Sc2S2Se (Immm)
functional: HSE06
theoretical smallest direct gap: 2.576 eV

RbCl2F (P4/mmm), uniaxial strain ∥ [100]: +0.5%
functional: SCAN
theoretical smallest direct gap: 2.715 eV

SrTeF6 (C2/m)
functional: DD-r²SCANH+SOC
theoretical smallest direct gap: 8.191 eV

LiZnN (F-43m)
functional: GW (G0W0@PBEsol)
theoretical smallest direct gap: 1.482 eV
lab value: band gap 1.91 eV (at an unstated temperature)

ordered HfS1.5Te0.5 (Pm)
functional: HSEsol
theoretical smallest direct gap: 0.651 eV

cubic diamond (C), (110) plane strained biaxially by +2.4%, remaining dimensions unchanged
functional: HSE06
theoretical smallest direct gap: 6.362 eV
lab value: unstrained C (diamond, Fd-3m): smallest direct gap 7.02 eV (single crystal, 295 K, type IIb, optical)

Ca2NBr (R-3m)
functional: LDA
theoretical smallest direct gap: 2.336 eV

CaAgN (P42/mmc)
functional: LDA
theoretical smallest direct gap: 0.314 eV